Simulation summary

| formula | symmetry | method | volume [Å³/atom] | measured |
|---|---|---|---|---|
| Ag2Hg4Ni3F30 | R-3 | r2SCAN+rVV10 | 12.7 | - |
| KAgHfTe2S | Pnma | r2SCAN | 28.0 | - |
| Li2ZnGeS4 | Pmn21 | r2SCAN | 19.9 | Li2ZnGeS4 (Pc): volume 19.84 Å³/atom (296 K, diffraction) |
| ScO(IO₃) | Pnma, No. 62 | r2SCAN+D4 | 15.6 | - |
| Zn₂PI | I4̄2d, No. 122 | r2SCAN | 25.7 | - |
| Ba₂Nb₂O₅N | P4/mmm, No. 123 | r2SCAN | 13.8 | - |
| BaZr₄Tc₃Bi intermetallic | P4/nmm, No. 129 | r2SCAN | 23.6 | - |
| CrTa2O8 | Pnma | r2SCAN | 15.8 | - |
| lithium actinium iodide (LiAc₂I₃) | I4/mmm, No. 139 | r2SCAN | 38.0 | - |
| Ga8As7P | F-43m | r2SCAN | 22.4 | - |
| HfTiTe | P4/nmm | r2SCAN+D4 | 23.3 | - |
| barium gadolinium scandium oxide (Ba₁₅GdSc₁₆O₄₀) | Pm, No. 6 | r2SCAN | 15.5 | - |
| LiCuBeSnS₄ | Pc, No. 7 | HSE06 | 19.1 | - |
| niobium palladium telluride (NbPdTe₅) | Pmma, No. 51 | r2SCAN+rVV10 | 29.3 | - |
| sodium yttrium telluride (NaYTe₂) | R3̄m, No. 166 | r2SCAN+rVV10 | 31.1 | - |
| barium silver indium telluride (Ba₂AgInTe₄) | I4̄2m, No. 121 | r2SCAN+rVV10 | 32.9 | - |